Computed values

DFT-LDA gives GaSe [Fm-3m] a cell volume per atom of 20 Å³/atom. When GaSe (P63/mmc) is measured, the volume is 24.13 Å³/atom (diffraction). MACE-MPA-0 (machine-learned potential) gives RhTi8 [I4/mmm] a cell volume per atom of 16 Å³/atom. SevenNet-l3i5 (machine-learned potential) predicts that CdSr2O3 [I4/mmm] has a cell volume per atom of 16 Å³/atom. GGA-PBEsol predicts that SnPb5Se6 [P-3m1] (uniaxial strain ∥ [0001]: +1%) has a cell volume per atom of 28 Å³/atom. rVV10 predicts that CuMoO4 [C2/c] has a cell volume per atom of 12 Å³/atom. In the lab, CuMoO4 (P-1) shows a volume of 11.13 Å³/atom (diffraction). DFT-LDA predicts that periclase (MgO) has a cell volume per atom of 9 Å³/atom. As measured, it has a volume of 9.28 Å³/atom (77 K, diffraction). DFT-LDA gives CsCl-type CuPd a cell volume per atom of 13 Å³/atom. When it is measured, the volume is 13.34 Å³/atom (diffraction). r2SCAN meta-GGA predicts that NiRh6V5 [Immm] has a cell volume per atom of 13 Å³/atom. GGA-PBEsol predicts that SrCaCoMoO6 [P42/m] has a cell volume per atom of 12 Å³/atom. EAM (force field) gives AlAu2Zr [P63/mmc] ((0001) biaxial strain, ε = -2.4%) a cell volume per atom of 20 Å³/atom. MACE-MPA-0 (machine-learned potential) predicts that Ba2AsVN4 [P4mm] has a cell volume per atom of 16 Å³/atom. OFR2 gives ScSrBa2O6 [Fm-3m] (under 2 GPa pressure) a cell volume per atom of 16 Å³/atom. PET-OMat-S (machine-learned potential) predicts that B2 RhMn has a cell volume per atom of 14 Å³/atom. As measured, it has a volume of 14.20 Å³/atom (diffraction). BEEF-vdW predicts that AlIn3As2Sb2 [P-4m2] has a cell volume per atom of 32 Å³/atom. PET-OMAD-S (machine-learned potential) gives Ge3Si2C [Cm] a cell volume per atom of 17 Å³/atom. r2SCAN meta-GGA gives GaYAg2GeO6 [C2] (under 3 GPa pressure) a cell volume per atom of 14 Å³/atom. HSE06 hybrid DFT predicts that Al3InSb2As2 [R3m] ((0001) biaxial strain, ε = -0.75%) has a cell volume per atom of 27 Å³/atom. PET-OMAD-S (machine-learned potential) predicts that TaAl2C2 [Immm] has a cell volume per atom of 12 Å³/atom. MACE-MPA-0 (machine-learned potential) predicts that GaNi4Ca4 [C2/m] has a cell volume per atom of 21 Å³/atom. GGA-PBEsol predicts that Pt2Mg4YSr [Amm2] (uniaxial strain ∥ [100]: +1%) has a cell volume per atom of 23 Å³/atom. r2SCAN meta-GGA gives Cr2C [Fddd] a cell volume per atom of 9 Å³/atom. r2SCAN+rVV10 predicts that NiMnSeS [Pmm2] (uniaxial strain ∥ [010]: +1%) has a cell volume per atom of 17 Å³/atom. PET-MAD-S 1.6 (machine-learned potential) predicts that In2Au4SbBi [Cmme] has a cell volume per atom of 23 Å³/atom. r2SCAN meta-GGA predicts that Co3CuAl4 [P4/mmm] (+2.4% uniaxial strain along [100]) has a cell volume per atom of 12 Å³/atom.